Calculated properties

Lu₅Pd₂Bi (space group I4/mcm, tetragonal), (1 0 5) surface
functional: DFT (r2SCAN)
specific surface energy: 1.10 J m⁻²

Cu6ZnGa3 (space group P21/m), (101) surface
functional: the study of adsorption in BEEF-vdW (on RPBE's structures)
BEEF-vdW ensemble uncertainty in the S adsorption energy: 0.18 eV

FeIr₇ (space group P4/mmm, tetragonal)
functional: DFT (r2SCAN)
modulus of rigidity: 203 GPa
Young modulus: 508 GPa

NaSn₃Se₆ (space group P2₁/m, monoclinic)
functional: DFT (r2SCAN)
cell volume per atom: 27.3 Å^3/atom

manganese(II) orthovanadate (Mn₃V₂O₈) (space group Cmce, orthorhombic)
functional: r2SCAN+U+rVV10
remark: the magnetic order is undecided
total magnetic moment per atom: 0.38 μ_B/atom

gamma-tellurium(IV) oxide, Liᵢ
functional: r2SCAN, against HSE06's band edges
donor ionization energy: 0.93 eV
acceptor ionization energy: 3.44 eV
trap depth of the deepest defect level, relative to the nearest band edge: 0.93 eV

CdGa2SnAs4 (space group I-4)
functional: DFT (r2SCAN)
cell volume per atom: 25.4 Å^3/atom

AgHg₂AlS₄ (space group I4̄2m, tetragonal)
functional: DFT (r2SCAN)
r2SCAN high-frequency relative permittivity: 6.94

gadolinium scandium oxide (GdScO₃) (space group Ibca, orthorhombic)
functional: DFT (r2SCAN)
formation energy per atom: -3.74 eV per atom

RaF2 (space group Fm-3m), (111) surface
functional: DFT (r2SCAN)
ionisation energy: 7.34 eV

ScPdZn (space group P6̄2m, hexagonal)
functional: DFT (r2SCAN)
bulk elastic modulus: 109 GPa

Ag₁₆InAl₁₅Se₈S₂₄ (space group P1, triclinic)
functional: r2SCANh
calculated bandgap: 2.83 eV

Cu2PS4 (space group I-42m), (301) surface
functional: DFT (r2SCAN)
vacuum work function: 5.94 eV

In₂Se₂S (space group I4₁md, tetragonal)
functional: hybrid DFT (HSE06)
calculated bandgap: 2.33 eV

(H₃O)₂HfF₆ (space group P3̄m1, trigonal), window: 450 700
functional: HSE06+D3
remark: relaxed again to a volume 9% larger than its try's
highest zone-centre vibrational wavenumber from HSE06, excluding the LO shift: 3102 cm⁻¹

Y₃N₂ (space group C2/m, monoclinic)
functional: r2SCAN+rVV10
total magnetic moment per atom: 0.00 μ_B/atom

FeCo6 (space group C2/m), (11-2) surface
functional: DFT (r2SCAN)
vacuum work function: 4.88 eV

BaCu₂Se₂ (space group I4/mmm, tetragonal), (1 0 3) surface
functional: DFT (r2SCAN)
ionisation energy: 3.71 eV

KGaSb₄ (space group Pnma, orthorhombic)
functional: hybrid DFT (HSE06)
cell volume per atom: 33.4 Å^3/atom

Ni₇GeO₁₆ (space group P3̄m1, trigonal), (011̄2) surface, no spin
functional: r2SCAN+U+rVV10
specific surface energy: 2.04 J m⁻²

Ag₃AsSe₃ (space group R3c, rhombohedral)
functional: r2SCAN+rVV10
cell volume per atom: 23.0 Å^3/atom
measured: volume 23.06 Å³/atom (diffraction)

Ti₂In₂N (space group R3̄m, rhombohedral)
functional: DFT (r2SCAN)
modulus of rigidity: 57 GPa
Young modulus: 145 GPa

PdPb₂ (space group I4/mcm, tetragonal), (1 1 0) surface
functional: RPBE
ΔE_H (RPBE): 0.07 eV
RPBE-calculated adsorption energy E_ads for CO: -0.49 eV
RPBE adsorption energy of H relative to that of CO: 0.56 eV

Nb₅V₂ (space group I4/mmm, tetragonal), (1 0 5) surface
functional: DFT (r2SCAN)
vacuum work function: 4.36 eV